Computed values

r²SCAN run on HfAuGa (P-62m), on the lattice of HfRhGa finished: elastic modulus C33 = 206.3 GPa, elastic modulus C44 = 87.87 GPa, Poisson's ratio (Voigt–Reuss–Hill average) = 0.381, polycrystalline longitudinal sound velocity = 4.334 km/s, speed of sound (shear waves, polycrystal) = 1.900 km/s, θD from elastic constants = 250.8 K
PBEsol run on zircon-type yttrium orthovanadate finished: elastic modulus C33 = 316.2 GPa, elastic modulus C44 = 45.87 GPa, Poisson's ratio (Voigt–Reuss–Hill average) = 0.337, polycrystalline longitudinal sound velocity = 6.927 km/s, speed of sound (shear waves, polycrystal) = 3.438 km/s, θD from elastic constants = 486.6 K; vs lab value: C33 313.7 GPa (zircon, 300 K, ultrasonic), C44 48.2 GPa (zircon, 300 K, ultrasonic); YVO4 (I41/amd): Poisson's ratio 0.33 (single crystal, Nd-doped)
SOGGA11 run on YHfTaO6 (P-31c, No. 163) finished: elastic modulus C33 = 163.4 GPa, elastic modulus C44 = 49.67 GPa, Poisson's ratio (Voigt–Reuss–Hill average) = 0.300, polycrystalline longitudinal sound velocity = 5.495 km/s, speed of sound (shear waves, polycrystal) = 2.939 km/s, θD from elastic constants = 408.4 K
rVV10 run on NbPt3S3Se5 (P3m1, No. 156) finished: elastic modulus C33 = 36.97 GPa, elastic modulus C44 = 19.85 GPa, Poisson's ratio (Voigt–Reuss–Hill average) = 0.254
r²SCAN run on ordered Ta0.125Nb0.875 (I4/mmm, No. 139) finished: elastic modulus C33 = 260.9 GPa, elastic modulus C44 = 23.24 GPa, Poisson's ratio (Voigt–Reuss–Hill average) = 0.413, polycrystalline longitudinal sound velocity = 4.826 km/s, speed of sound (shear waves, polycrystal) = 1.859 km/s, θD from elastic constants = 239.3 K
r²SCAN run on Ru3PtNiAl5 (P4mm, No. 99) finished: elastic modulus C33 = 366.5 GPa, elastic modulus C44 = 113.0 GPa, Poisson's ratio (Voigt–Reuss–Hill average) = 0.281, polycrystalline longitudinal sound velocity = 6.323 km/s, speed of sound (shear waves, polycrystal) = 3.491 km/s, θD from elastic constants = 490.4 K
HSE06 run on CuCd2ScTe4 (I-42m, No. 121), in the unit cell of CuCd2GaTe4 finished: elastic modulus C33 = 60.40 GPa, elastic modulus C44 = 15.01 GPa, Poisson's ratio (Voigt–Reuss–Hill average) = 0.405, polycrystalline longitudinal sound velocity = 3.472 km/s, speed of sound (shear waves, polycrystal) = 1.390 km/s, θD from elastic constants = 148.7 K
r²SCAN run on TiPtNi2Ge2 (P4mm, No. 99) finished: elastic modulus C33 = 289.4 GPa, elastic modulus C44 = 24.40 GPa, Poisson's ratio (Voigt–Reuss–Hill average) = 0.400, polycrystalline longitudinal sound velocity = 4.748 km/s, speed of sound (shear waves, polycrystal) = 1.942 km/s, θD from elastic constants = 272.7 K